DFT results

crystal & space group & case & method & remark & result & experiment \\
\hline
O$_{4}$SiZr & P-42$_{1}$m, no. 113 & - & rigid-ion Morse (force field) & - & volume 10.5 Å³/atom & O4SiZr (I41/amd): volume = 10.91 Å³/atom (diffraction) \\
MoOS & P4/nmm & - & WC & - & volume 13.6 Å³/atom & - \\
TaNbW2C4 & P2/m & - & PET-OMat-S (machine-learned potential) & - & volume 10.9 Å³/atom & - \\
In$_{4}$S$_{2}$SeTe & P3m1, no. 156 & - & PBE+D3(BJ) & - & lattice constant a 4.037 Å; lattice constant c 16.53 Å; density 5.195 g/cm³; mean distance to the nearest neighbour 2.650 Å; shortest distance from S to its first shell of neighbours 2.577 Å; longest distance from S to its first shell of neighbours 2.578 Å & - \\
MnGeN2 & P3m1 & - & SevenNet-0 (machine-learned potential) & not the ground state & lowest optical phonon at the zone centre (negative if imaginary) 89.32 cm⁻¹ & - \\
AgW$_{3}$ & P2/m, no. 10 & - & DFT-LDA & - & volume 15.6 Å³/atom & - \\
columbite-type O$_{2}$Sn & - & - & DFT-LDA & doubtful & volume 11.7 Å³/atom & O2Sn (P42/mnm): volume = 11.92 Å³/atom (diffraction) \\
Mo$_{4}$SSe$_{5}$Te$_{2}$ & P3m1, no. 156 & P3m1 order with 15% unlike pairs & DFT-LDA & doubtful: it includes the strain energy of another functional's geometry & energy relative to the P3m1 order with 12% unlike pairs 3.871 meV/atom & - \\
As$_{4}$Li$_{7}$Ta & C2/c, no. 15 & - & hybrid DFT (HSE06) & - & calculated smallest direct gap 2.414 eV & - \\
CdCl2-type Cl$_{2}$Mn & R-3m, no. 166 & on the lattice of CdCl2 & vdW-DF-C09 & - & bulk modulus 15 GPa & unstrained Cl2Mn (R-3m): bulk modulus = 17.8 GPa \\
Cd3ZnS4 & P-43m & on the lattice of Cd3ZnSe4 & DFT (PBEsol) & - & shear modulus (Hill average) 21.81 GPa; Young's modulus (Hill average) 53.70 GPa; elastic constant C11 52.78 GPa; elastic constant C12 23.51 GPa; elastic constant C44 28.50 GPa & - \\
PtSe$_{6}$SnZr & - & sheet, on the lattice of HfZrSnSe6 & DFT (PBEsol) & - & electron affinity 5.11 eV & - \\
Al$_{3}$As$_{4}$Ga & Amm2, no. 38 & - & DFT (PBEsol) & - & volume 23.0 Å³/atom & - \\
Br$_{6}$PbSn & P312, no. 149 & - & rev-vdW-DF2 & - & elastic constant C33 16.89 GPa; elastic constant C44 1.27 GPa; Poisson's ratio (Hill average) 0.368 & - \\
S$_{3}$Se$_{3}$Ti$_{2}$Zr & P3m1, no. 156 & +3% uniaxial strain along [1-100] & DFT-LDA & doubtful & density of states within about 0.2 eV of the Fermi level 0.229 states/eV per atom & - \\
ScAlAs2 & P4/mmm & - & MACE-MPA-0 (machine-learned potential) & - & volume 19.9 Å³/atom & - \\
BrF$_{5}$Li$_{6}$ & P2/m, no. 10 & - & DFT (PBE) & - & shortest distance from Li to its first shell of neighbours 1.854 Å; longest distance from Li to its first shell of neighbours 2.324 Å & - \\
CdP$_{2}$Ru & R3m, no. 160 & - & PET-OMat-S (machine-learned potential) & - & formation energy 0.04 eV/atom & - \\
P$_{2}$Te$_{3}$ & Pnma, no. 62 & -2% biaxial strain in the (100) plane & PBE+D3(BJ) & - & calculated band gap 0.00 eV & - \\
Ca$_{2}$O$_{6}$SiTi & P4/mmm, no. 123 & - & hybrid DFT (HSE06) & - & calculated smallest direct gap 4.037 eV & - \\
gamma-GeTe & Pnma & - & MACE-MPA-0 (machine-learned potential) & doubtful: it includes the strain energy of another functional's geometry & formation energy -0.10 eV/atom & GeTe (R3m): formation enthalpy = -32.64 kJ/mol (298 K) \\
Hf2Co12P7 & P-6 & spins ferromagnetic & DFT (PBEsol) & - & net magnetic moment 0.19 μB/atom & - \\
InN$_{3}$ScY & P3m1, no. 156 & -3% biaxial strain in the (0001) plane & DFT (PBE) & - & lowest optical phonon at the zone centre (negative if imaginary) 102.7 cm⁻¹; mean electronic relative permittivity 9.319 & - \\
NbO$_{2}$ & C2/m, no. 12 & -4.5% uniaxial strain along [001] & DFT (PBEsol) & doubtful: the average over energy may be far from the value at the Fermi level itself, and can even change the other way & density of states within about 0.4 eV of the Fermi level 0.311 states/eV per atom & - \\